Calculated properties

With r2SCAN meta-GGA, we obtain for α-Zr (P6<sub>3</sub>/mmc) (remark: without LO-TO splitting) a highest zone-center phonon frequency of 144 cm⁻¹. With rigid-ion Morse (force field), we obtain for CaO<sub>2</sub>Sr (R-3m) (P = 4 GPa) (remark: without LO-TO splitting) a highest zone-center phonon frequency of 537 cm⁻¹. Calculations on tetragonal Pb2HfNbO6 (#107) with SevenNet-0 (machine-learned potential) (remark: without LO-TO splitting) yield a highest zone-center phonon frequency of 700 cm⁻¹. Calculations on GeHfSiZr (Pm) with MACE-MPA-0 (machine-learned potential) (remark: without LO-TO splitting) yield a highest zone-center phonon frequency of 341 cm⁻¹. Calculations on Sr2PbSnF8 (P4mm) with PET-MAD-S 1.6+D3(BJ) (machine-learned potential) (remark: without LO-TO splitting) yield a highest zone-center phonon frequency of 498 cm⁻¹. With PET-OMAD-S (machine-learned potential), we obtain for ZrNbSiGe (Pmm2) (remark: without LO-TO splitting) a highest zone-center phonon frequency of 395 cm⁻¹. Calculations on chromatite (CaCrO<sub>4</sub>) with DFT (PBEsol) (remark: without LO-TO splitting) yield a highest zone-center phonon frequency of 942 cm⁻¹. With r2SCAN meta-GGA, we obtain for tetragonal BaTiO3 (P4mm) (remark: without LO-TO splitting) a highest zone-center phonon frequency of 552 cm⁻¹. When it is measured, the highest zone-centre phonon is 515 cm⁻¹ (single crystal, Raman).